Simulation summary

compound & symmetry & system & lab value & theory & result \\
\hline
MgCd2Se3 & Imm2, no. 44 & electron transport & - & HSE06 + SOC & Seebeck coefficient at 300 K (doping 1e+18 per cm³) -256 μV/K; Seebeck coefficient at 300 K (doping 1e+19 per cm³) -95 μV/K; Seebeck coefficient at 300 K (doping 1e+20 per cm³) -25 μV/K \\
Na4B2O5 & C2/c, no. 15 & - & - & r2SCAN & vibrational free energy (50 K) 84 meV/atom; vibrational free energy (100 K) 82 meV/atom; vibrational free energy (200 K) 73 meV/atom; vibrational free energy (298 K) 56 meV/atom; vibrational free energy (600 K) -27 meV/atom; vibrational free energy (1000 K) -190 meV/atom \\
BaYCuTe3 & Cmcm, no. 63 & - & volume 30.44 Å³/atom (diffraction) & r²SCAN+rVV10 & volume 31 Å³/atom \\
NbSb3O8 & Pc, no. 7 & T = 300 K & - & r2SCAN & median free path (heat carriers) 15 nm; median speed (heat carriers) 2.5 km/s; median lifetime (heat carriers) 6.6 ps \\